Computed values

Q: What does DFT-r2SCAN give for Ba₁₁Fe₆O₈(AsO₄)₈ (space group C2, no. 5)?
A: The atomic volume is 16 Å³/atom.

Task: estimate the r2SCAN+U result for CoFe₂In₃AlO₁₀ (space group P2/m, no. 10).
Answer: atomic volume 12 Å³/atom

Task: estimate the r2SCAN+rVV10 result for HfSn₃O₅ (space group Pca2₁, no. 29).
Answer: atomic volume 16 Å³/atom

Task: estimate the r2SCAN+rVV10 result for PtIn₂GeS₅ (space group P-1, no. 2).
Answer: atomic volume 21 Å³/atom

Task: estimate the DFT-r2SCAN result for Ti3Mn3C (space group Fd-3m) (no spin).
Answer: atomic volume 12 Å³/atom

Task: estimate the DFT-r2SCAN result for SrHfSnS₅ (space group P2₁/m, no. 11).
Answer: atomic volume 24 Å³/atom

Q: What does DFT-r2SCAN give for K₂MnH₄ (space group Pnma, no. 62)?
A: The atomic volume is 18 Å³/atom.

Q: What does DFT-r2SCAN give for NiAs-type BaO (space group P6₃/mmc, no. 194)?
A: The atomic volume is 21 Å³/atom.

Task: estimate the DFT-r2SCAN result for ordered Sn₀.₅Ge₀.₂₅Si₀.₂₅ (space group P3, no. 143).
Answer: atomic volume 28 Å³/atom

Q: What does DFT-r2SCAN give for ScTi₃Fe₄Sn₄ (space group Pm, no. 6)?
A: The atomic volume is 17 Å³/atom.

Task: estimate the DFT-r2SCAN result for Mg₃GeO₅ (space group C2/m, no. 12).
Answer: atomic volume 10 Å³/atom

Q: What does DFT-r2SCAN give for GaAlTa2O8 (space group I-4)?
A: The atomic volume is 10 Å³/atom.

Q: What does DFT-r2SCAN give for InTaO₂ (space group P2₁/m, no. 11)?
A: The atomic volume is 18 Å³/atom.

Task: estimate the r2SCAN+rVV10 result for MgNi4As3 (space group Imm2).
Answer: atomic volume 14 Å³/atom

Task: estimate the DFT-r2SCAN result for LiMgGaAlPbBi (space group Pm, no. 6).
Answer: atomic volume 24 Å³/atom

Q: What does DFT-r2SCAN give for KGd₄H₃Br₈ (space group Pmm2, no. 25)?
A: The atomic volume is 29 Å³/atom.

Task: estimate the r2SCAN+rVV10 result for Pt₂SnVSe₆ (space group P3m1, no. 156).
Answer: atomic volume 22 Å³/atom

Task: estimate the r2SCAN+U result for Ba₆Ni₅O₁₅ (space group R32, no. 155).
Answer: atomic volume 14 Å³/atom

Q: What does DFT-PBEsol give for Ti₅Co₆Ni₂Cu₂In₅ (space group I-4m2, no. 119)?
A: The atomic volume is 14 Å³/atom.

Task: estimate the r2SCAN+D4 result for S (space group P3221).
Answer: atomic volume 24 Å³/atom
In experiments on S (Fddd), the volume is 25.78 Å³/atom (diffraction).

Q: What does r2SCAN+U give for CsCr₂OsO₆ (space group P312, no. 149)?
A: The atomic volume is 17 Å³/atom.

Task: estimate the r2SCAN+U result for CeTm2O4 (space group I4/mmm).
Answer: atomic volume 14 Å³/atom

Task: estimate the r2SCAN+rVV10 result for MnFeSe2I (space group P-1).
Answer: atomic volume 28 Å³/atom

Task: estimate the DFT-r2SCAN result for PbBi₂MgO₈ (space group P-42₁m, no. 113).
Answer: atomic volume 13 Å³/atom